Calculated properties

[LDA] BC2As (space group Pmm2): near-Fermi-level density of states (DOS, window half-width ≈ 0.2 eV) = 0.017 states/eV per atom
[LDA] tetragonal hafnium zirconium niobium sulfide (Hf₂ZrNbS₈) (space group P-42m), pressure: 5 GPa: a = 6.012 angstrom, c-axis lattice parameter = 6.067 angstrom, calculated density = 6.039 g/cm³, mean nearest-neighbour (NN) spacing = 2.440 angstrom, average distance from the Nb site to its 4 nearest neighbors = 2.351 angstrom
[HSE06@PBE] cubic perovskite strontium stannate: computed VBM–CBM gap = 2.69 eV [experimental value: SrSnO3 (perovskite, Pnma): optical gap 4.06 eV]
[PBE] tetragonal Mn₆SnGeC₂ (space group P4/mmm): a = 3.847 angstrom, c-axis lattice parameter = 7.699 angstrom, calculated density = 7.942 g/cm³, mean nearest-neighbour (NN) spacing = 2.077 angstrom, min. Sn–1NN distance = 2.720 angstrom, longest Sn–X distance (X = first-shell neighbor) = 2.789 angstrom
[PET-OMat-S (machine-learned potential)] V2WTi (space group Fm-3m), on the lattice of V2WMo: bulk modulus B = 186 GPa
[PBEsol] Zn5S4Se (space group R3m), +1% uniaxial strain along [1-100], other dimensions held: average electron effective mass = 0.15 m0
[revTPSS] tetragonal calcium aluminum tantalum oxide (Ca₂AlTaO₆) (space group P4/mmm): cell volume per atom = 11.7 Å3/atom
[GW (G0W0 from PBEsol)] TiGeO4 (space group P-4m2): computed VBM–CBM gap = 3.28 eV
[PBE] rhombohedral MoRu intermetallic (space group R-3m): near-Fermi-level density of states (DOS, window half-width ≈ 0.2 eV) = 1.042 states/eV per atom, mean Fermi velocity ⟨vF⟩ = 5.502 10⁵ m/s, ħω_p (directional average) = 8.482 eV, in-plane Drude plasma frequency = 9.012 eV, unscreened plasma frequency along c = 7.307 eV, direction-averaged resistivity scaling figure of merit (ρ0λ) = 4.774 10⁻¹⁶ Ω m²
[r2SCAN+rVV10] trigonal AlB₅N₄As₂ (space group P3m1): near-Fermi-level density of states (DOS, window half-width ≈ 0.4 eV) = 0.259 states/eV per atom
[PBEsol] hexagonal indium scandium aluminum oxide (In₂ScAlO₆) (space group P-6m2): cell volume per atom = 11.9 Å3/atom
[LDA+U] orthorhombic cadmium zinc manganese oxide (CdZnMn₄O₈) (space group F222), +3% (001) biaxial strain, out-of-plane dimension fixed: net magnetic moment μ = 0.00 μB/atom
[TASK] orthorhombic B₃Sb₂As (space group Imm2), +0.75% (001) biaxial strain: hole eff. mass (directional harmonic avg.) = 0.178 m0
[PBEsol] 6H-silicon carbide (space group P6₃mc), initial space group P63mc, form 2: total energy with respect to the R3m structure = -0.29 meV/atom
[LDA] hexagonal Ni₆As₂P (space group P-6): near-Fermi-level density of states (DOS, window half-width ≈ 0.2 eV) = 0.661 states/eV per atom
[AM05] monoclinic tin silicide (Sn₇Si₅) (space group Cm): near-Fermi-level density of states (DOS, window half-width ≈ 0.4 eV) = 0.082 states/eV per atom
[GFN1-xTB (tight binding)] trigonal platinum molybdenum selenide (PtMoSe₄) (space group P-3m1) (remark: doubtful: it relaxed to a cell whose proportions differ from the given one's by over 8%): cell volume per atom = 19.3 Å3/atom
[SevenNet-0 (machine-learned potential)] Fe3Al (space group Fm-3m) (remark: without LO-TO splitting): highest phonon wavenumber at q = 0 (without LO–TO splitting) = 335 1/cm
[PBE] trigonal scandium indium nitride (Sc₂InN₃) (space group P-3m1), -1.2% (0001) biaxial strain: computed VBM–CBM gap = 0.96 eV
[SevenNet-0 (machine-learned potential)] triclinic tin silicide (Sn₅Si₃) (space group P1): cell volume per atom = 27.4 Å3/atom
[LAK] monoclinic cesium palladium nickel antimonide (Cs₄PdNiSb₄) (space group C2/m) (remark: doubtful: it includes the strain energy of another functional's geometry): enthalpy of formation = -0.50 eV per atom
[MS2] Ga3AlP4 (space group Cm), +1% biaxial strain in the (010) plane: hole eff. mass (directional harmonic avg.) = 0.287 m0
[PBE] cubic tungsten trioxide (space group Pm-3m), -1.5% (001) biaxial strain (remark: without LO-TO splitting): highest phonon wavenumber at q = 0 (without LO–TO splitting) = 605 1/cm
[SCAN] cubic palladium antimonide (space group F-43m) (remark: doubtful: it includes the strain energy of another functional's geometry): enthalpy of formation = -0.13 eV per atom
[GFN1-xTB (tight binding)] orthorhombic SnSi₄Ge₅ (space group Imm2) (remark: without LO-TO splitting): highest phonon wavenumber at q = 0 (without LO–TO splitting) = 348 1/cm
[HSE06@PBE] hexagonal aluminum indium gallium oxide (Al₂InGaO₆) (space group P-6m2), pressure: 6 GPa: computed VBM–CBM gap = 3.75 eV
[PBEsol] MgZn3O4 (space group Cm): computed VBM–CBM gap = 1.19 eV [experimental value: Mg0.25Zn0.75O (alloy, wurtzite, P63mc): band gap 3.8 eV (film, 300 K, optical absorption)]
[PBEsol] Bi-IV (space group Cmce): cell volume per atom = 30.9 Å3/atom [experimental value: Bi (R-3m): volume 35.38 Å³/atom (diffraction)]
[MS2] tungsten molybdenum sulfide (WMoS₄), isolated sheet: conduction band minimum below the vacuum level = 4.32 eV
[HSEsol] rhombohedral magnesium bismuth titanium oxide (MgBi₂TiO₆) (space group R3), +1.6% (0001) biaxial strain (remark: doubtful: the step to a band edge, which was taken from another method's bands, may not hold here): computed lowest direct bandgap = 3.763 eV
[PBE+D3(BJ)] hexagonal lanthanum oxide, +1% axial strain in the [0001] direction: computed lowest direct bandgap = 3.997 eV [experimental value: La2O3 (C-form, Ia-3): optical gap 5.6 eV (film, onset of strong absorption, UV absorption edge)]
[vdW-DF] cubic Ag₆AsPO₈ (space group P23): cell volume per atom = 15.3 Å3/atom